Within PET-OMat-S (machine-learned potential), As<sub>5</sub>Ga<sub>2</sub>In<sub>4</sub>P (#5) is found to have an E<sub>f</sub> of -0.3 eV per atom. Within GFN1-xTB (tight binding), C<sub>5</sub>Si<sub>4</sub>Sn (#156) is found to have an elastic stiffness coefficient c<sub>13</sub> of 81.99 GPa, an elastic stiffness coefficient c<sub>33</sub> of 422.6 GPa and an elastic stiffness coefficient c<sub>44</sub> of 92.20 GPa. Within DFT (PBE), AlAs<sub>2</sub>B (#156) is found to have a cell volume per atom of 19 Å³/atom. Within DFT (PBE), magnesium zinc oxide (MgZn<sub>4</sub>O<sub>5</sub>) (#119) (-4.5% biaxial strain in the (100) plane, other dimensions held) is found to have a conduction-band effective mass of 0.21 m_0. Within MACE-MPA-0 (machine-learned potential), magnesium cadmium mercury selenide (Mg<sub>2</sub>CdHg<sub>2</sub>Se<sub>5</sub>) (#119) is found to have a cell volume per atom of 29 Å³/atom. Within DFT (PBEsol), GaP (gallium phosphide) (+2% uniaxial strain along [110]) is found to have a conduction-band effective mass of 0.33 m_0. When GaP (F-43m) is measured, the electron mass is 0.25 m_e (n-type, cyclotron mass, B along [100], pulsed-field cyclotron resonance). indium gold antimonide (In<sub>4</sub>AuSb<sub>5</sub>) (#160) was studied in DFT (PBE), where its theoretical density equals 6.001 g/cc, its nearest-neighbor distance averaged over all atoms equals 2.819 Å, its lattice parameter a equals 4.637 Å, its c lattice constant equals 56.40 Å and its Au-site bond length averaged over the 4 nearest neighbours equals 2.738 Å. PbSnO2S (I4mm) was studied in DFT (PBEsol), where its cell volume per atom equals 17 Å³/atom. Within DFT (PBEsol), MnTe (manganese telluride) (#194) (+1% biaxial strain in the (0001) plane) is found to have a ⟨v<sub>F</sub>⟩ of 3.245 10⁵ m/s, a largest on-site spin moment of 3.609 μ_B, a strain energy of 0.565 meV atom⁻¹ and a ⟨σ<sub>∥</sub>⟩ (tension positive) of 0.691 GPa. In experiments on MnTe (P63/mmc), the ordered moment is 4.62 μB (for Mn, at 2 K, by neutron diffraction, on a single crystal). Al<sub>4</sub>AsSb<sub>3</sub> (#215) was studied in PET-MAD-S 1.6 (machine-learned potential), where its cell volume per atom equals 28 Å³/atom. Within PBE+U, Sm2MnSbO7 (Imma) is found to have an E<sub>f</sub> of -2.9 eV per atom. CdPbSeTe (#160) (-3% uniaxial strain along [11-20]) was studied in DFT (PBEsol), where its cell volume per atom equals 27 Å³/atom. Li<sub>2</sub>NaGa<sub>2</sub> intermetallic (#139) was studied in RPBE, where its cell volume per atom equals 23 Å³/atom. Nb<sub>3</sub>V<sub>3</sub>Sn<sub>2</sub> intermetallic (#155) (+1.6% biaxial strain in the (0001) plane) was studied in RPBE, where its N(E) within ~0.2 eV of E<sub>F</sub> equals 1.236 states/eV per atom. ZnTlScO4 (R3m) was studied in SevenNet-l3i5+D3(BJ) (machine-learned potential), where its elastic stiffness coefficient c<sub>44</sub> equals 39.79 GPa, its polycrystalline Poisson's ratio ν (Hill average) equals 0.361, its aggregate compressional wave velocity V<sub>P</sub> equals 5.327 km/s, its polycrystalline transverse sound velocity equals 2.484 km/s and its θ<sub>D</sub> from the mean sound velocity equals 350.2 K. gallium aluminum selenide (GaAlSe<sub>3</sub>) (#12) (+1% biaxial strain in the (001) plane) was studied in DFT (PBE), where its cell volume per atom equals 23 Å³/atom.